{"compound": "InGa3N2As2", "space_group": "Pm", "system": "-0.5% uniaxial strain along [010]", "method": "DFT-PBE", "volume [Å³/atom]": 18.4}
{"compound": "Ni3HgO4", "space_group": "Pm-3n", "method": "DFT-r2SCAN", "volume [Å³/atom]": 10.2}
{"compound": "As1 Ba1 Fe2 P1", "space_group": "I4mm", "method": "PET-OMat-S (machine-learned potential)", "volume [Å³/atom]": 19.2}
{"compound": "Ge2 Si2 Ta1 Ti3", "space_group": "Pmmm", "system": "under uniaxial strain of +3% in the [010] direction", "method": "DFT-r2SCAN", "lattice constant a [Å]": 3.637, "lattice constant b [Å]": 4.703, "lattice constant c [Å]": 7.406, "density [g/cm³]": 6.894, "mean distance to the nearest neighbour [Å]": 2.588, "shortest distance from Ta to its first shell of neighbours [Å]": 2.624}
{"compound": "cubic perovskite KBiO3", "method": "MACE-MPA-0 (machine-learned potential)", "volume [Å³/atom]": 16.0}
{"compound": "LaLuAl2O6", "space_group": "I-42m", "system": "at 3 GPa", "method": "DFT-PBE", "calculated band gap [eV]": 3.98}
{"compound": "Cu1 H2 Na1 Se2", "space_group": "C2", "method": "DFT-PBEsol", "lowest optical phonon at the zone centre (negative if imaginary) [cm⁻¹]": 61.02, "mean electronic relative permittivity": 4.238}
{"compound": "alpha-Zr", "space_group": "P63/mmc", "system": "at 2 GPa", "observed": "Zr (P63/mmc) at ambient pressure: volume 23.28 Å³/atom (diffraction)", "method": "DFT-PBEsol", "volume [Å³/atom]": 22.0}
{"compound": "VTiO3", "space_group": "Pm-3m", "system": "at 4 GPa", "method": "PBE+U", "density of states within about 0.2 eV of the Fermi level [states/eV per atom]": 0.610, "spin polarisation near the Fermi level [%]": 99.98, "largest spin moment on one atom [μB]": 2.652}
{"compound": "Hf1 Nb2 O8 Ti1", "space_group": "Pm", "system": "under 2 GPa pressure", "method": "DFT-r2SCAN", "density of states within about 0.4 eV of the Fermi level [states/eV per atom]": 0.432}
{"compound": "Mn2 Se4 Zn1", "space_group": "Fd-3m", "system": "(001)-plane biaxial strain: -1%", "method": "DFT-PBEsol", "density [g/cm³]": 5.754, "mean distance to the nearest neighbour [Å]": 2.448, "shortest distance from Mn to its first shell of neighbours [Å]": 2.507, "longest distance from Mn to its first shell of neighbours [Å]": 2.531, "strain normal to the (001) plane [%]": 1.321}
{"compound": "Mn1 N1 V1", "space_group": "I4_1md", "method": "DFT-PBE", "remark": "doubtful", "magnetic moment [μB/atom]": 0.34}